DFT results

AM05 predicts that SiSn (space group I-4) has a calculated E<sub>g</sub> of 0.5 eV.
PBEsol gives Pd<sub>5</sub>AuSb (space group P4/mmm) an atomic volume of 17 A^3/atom.
MACE-MPA-0 (machine-learned potential) predicts that IrF4 (space group Fdd2) (-0.5% biaxial strain in the (100) plane) (remark: doubtful: it relaxed to a cell whose proportions differ from the given one's by over 8%) has an E<sub>strained</sub> − E<sub>unstrained</sub> of 0.073 meV/atom and a mean in-plane stress σ<sub>∥</sub> (positive = tensile) of -0.163 GPa.
PBEsol predicts that Li<sub>2</sub>TlAsI<sub>6</sub> (space group R-3) has a unit cell dimension a of 7.224 angstrom, a unit cell dimension c of 23.83 angstrom, a crystallographic density D<sub>x</sub> of 4.879 g cm⁻³ and a mean nearest-neighbor separation of 2.925 angstrom.
MS-PBEl gives NbCo<sub>4</sub>Al (space group F-43m) an atomic volume of 12 A^3/atom.
PET-OMat-S (machine-learned potential) predicts that HfMn2Ni9 (space group P4/mmm) (-1.5% uniaxial strain along [100]) has an atomic volume of 12 A^3/atom.
HSE12s predicts that CsHgNO<sub>3</sub>Cl<sub>2</sub> (space group P6<sub>3</sub>/mmc) has a calculated E<sub>g</sub> of 5.3 eV. In experiments on it, the band gap is 3.1 eV.
HSE06+D3(BJ) predicts that Sc<sub>2</sub>Bi<sub>2</sub>Sb<sub>2</sub>Te<sub>9</sub> (space group Cm) (under an applied pressure of 1 GPa) has a calculated E<sub>g</sub> of 0.9 eV.
TM gives Ba<sub>2</sub>SrAl<sub>2</sub>SnO<sub>9</sub> (space group P-3m1) (+2.25% (0001) biaxial strain, out-of-plane dimension fixed) a density of electronic states g(E) within roughly 0.4 eV on either side of the Fermi level of 0.707 states/eV per atom.
PET-OMat-S (machine-learned potential) gives Sn<sub>2</sub>BiSbSe<sub>5</sub> (space group Cmc2<sub>1</sub>) a heat of formation of -0.3 eV per atom.
PBEsol predicts that RhCu<sub>5</sub> (space group P2/m) has a magnetic moment per atom of 0.0 μB/atom.
MACE-MPA-0 (machine-learned potential) gives RuNi<sub>6</sub>Cu (space group P4/mmm) an atomic volume of 11 A^3/atom.